a (11-20)-oriented WC-type tantalum nitride surface (7.3-Å-thick slab) was studied in PBEsol, where its DOS near EF (about ±0.2 eV) equals 0.532 states/eV per atom.
The (100) surface of LaCuOSe in P4/nmm (8.0 Å film) was studied in PBEsol, where its ⟨dNN⟩ equals 2.322 Å, its distance between the top and bottom atomic planes of the slab equals 6.171 Å and its shortest nearest-neighbor distance equals 2.245 Å.
A thin film exposing the (11-20) face of ordered Mg0.5Zn0.5O (slab thickness ca. 8 Å, Miller indices {110} in the underlying cubic lattice, Sn substitution at the outermost Zn positions) was studied in PBEsol, where its electron affinity equals 2.70 eV.
Within PBEsol, Ta substituting for Hf in HfVO4 in Cmmm (1 in 4) is found to have a lattice parameter a of 6.547 Å, a cell length b of 6.555 Å, a lattice constant c of 3.064 Å, a mean dopant–neighbour distance over the 6 closest atoms of 1.980 Å and a ΔV/V (per-atom volumes) of -0.367 %.
Within PBEsol, MoO3 in Pm-3m is found to have a calculated energy band gap of 0.00 eV. As measured, MoO3 (orthorhombic alpha-MoO3, Pnma) has a band gap of 3.2 eV.
Within PBEsol, TaNb2C3 in I4/mmm is found to have a lattice parameter a of 3.141 Å, a lattice constant c of 13.34 Å, a ρ of 10.16 g/cm^3, a ⟨dNN⟩ of 2.209 Å and a shortest nearest-neighbor distance of 2.205 Å.
Within r2SCAN+rVV10, TeSe in P2 (remark: doubtful) is found to have a mixing energy relative to Te and Se in the P3121 structure of 12.28 meV per atom.
Within LDA, the (100) surface of TaP2 in C2/m (3.9 Å film) (remark: doubtful: it includes the strain energy of another functional's geometry) is found to have an E_surf of 2.71 J m-2.